Simulation summary

- SnAg2Au2Sb (space group R3m, No. 160): r²SCAN+SOC mean atomic volume 22.6 Å³ per atom
- In4GeSb2S (space group I-42m, No. 121): PBEsol mean atomic volume 31.0 Å³ per atom
- TlAuI2Br2 (space group C2/c, No. 15): vdW-DF-C09 ω_max(Γ) of the simulation cell 210.4 cm-1
- Zn2HgCdS4 (space group Cm, No. 8), +1.5% strain applied along the [010] axis: GW (G0W0 from HSE06) theoretical direct band gap 2.377 eV
- LuLaO3 (space group R-3, No. 148): HSE06 theoretical direct band gap 5.854 eV [experiment: LuLaO3 (perovskite, Pnma): optical gap = 5.6 eV]
- InAuCo (space group Imma, No. 74): BLYP DOS within ~0.2 eV of EF 1.092 states/eV per atom
- B5N2PAs2 (space group Cm, No. 8): LDA (remark: doubtful: it includes the strain energy of another functional's geometry) formation enthalpy -0.19 eV/atom
- Cd4K2Cs2AsP3 (space group Cm, No. 8): TM (remark: doubtful: it includes the strain energy of another functional's geometry) formation enthalpy -0.31 eV/atom
- AuLi3Se2 (space group R-3c, No. 167): PBEsol mean atomic volume 19.1 Å³ per atom
- Cd2CaCs2Se4 (space group C2/m, No. 12), (010) plane strained biaxially by -3%: PET-OMAD-S (machine-learned potential) mean atomic volume 29.6 Å³ per atom
- Ta3S2 (space group I4/mmm, No. 139): rVV10 mean atomic volume 18.1 Å³ per atom [experiment: Ta3S2 (Aem2): volume = 18.05 Å³/atom (diffraction)]
- WInAlO6 (space group P312, No. 149): HSE06 crystal density 7.454 g cm⁻³, mean NN distance 1.945 Å, a 4.989 Å, lattice parameter c 4.358 Å, average distance from Al to its 6 nearest neighbors 1.926 Å, average distance from In to its 6 nearest neighbors 2.129 Å
- Rh2TiGe2 (space group I4/mmm, No. 139), (001) plane strained biaxially by +1%: PET-OMat-S (machine-learned potential) lowest q = 0 optical phonon frequency ν_opt (minus sign if imaginary) 40.02 cm-1
- SnHfSSe3 (space group P3m1, No. 156), at 1.5 gigapascals: PBEsol theoretical direct band gap 0.929 eV
- InAl2P2As (space group P3m1): PET-MAD-S 1.6+D3(BJ) (machine-learned potential) bulk modulus K 72 GPa
- Ga2Te5 (space group I4/m), +0.75% uniaxial strain along [100]: MACE-MPA-0 (machine-learned potential) (remark: without LO-TO splitting) maximum zone-center phonon frequency (no LO-TO splitting) 205 cm-1
- α-As2Te3, -4.5% strain applied along the [001] axis: LDA E_strained − E_unstrained 7.617 meV per atom, axial stress under uniaxial loading (tensile positive) -1.886 GPa
- GaCaSr2N3 (space group P4/mmm, No. 123): r2SCAN mean atomic volume 18.4 Å³ per atom
- RuNO2F6 (space group Cmmm, No. 65), at 3 gigapascals: rVV10 (remark: doubtful: it relaxed to a cell whose proportions differ from the given one's by over 8%; without LO-TO splitting) maximum zone-center phonon frequency (no LO-TO splitting) 2322 cm-1
- TaV2MoC4 (space group Pmm2, No. 25): HSE06 DOS within ~0.2 eV of EF 0.348 states/eV per atom
- CrIr3 (space group P2/m): r2SCAN (remark: not the ground state) mean bond length between the Cr site and its 12 nearest neighbours 2.699 Å
- BiSrAsO6 (space group P312, No. 149): DSH theoretical direct band gap 4.958 eV
- MgSe2 (space group R-3m, No. 166), (0001) plane strained biaxially by +2.4%: HSE06 mean atomic volume 25.8 Å³ per atom
- Na2YBiTe4 (space group P2/m): PET-OMAD-S+D3(BJ) (machine-learned potential) arithmetic mean of the Voigt and Reuss shear moduli 20.45 GPa, VRH Young's modulus 51.41 GPa, νH 0.257, longitudinal wave velocity of the polycrystalline aggregate 3.222 km s⁻¹, isotropic aggregate VS 1.842 km s⁻¹, ΘD (elastic) 197.4 K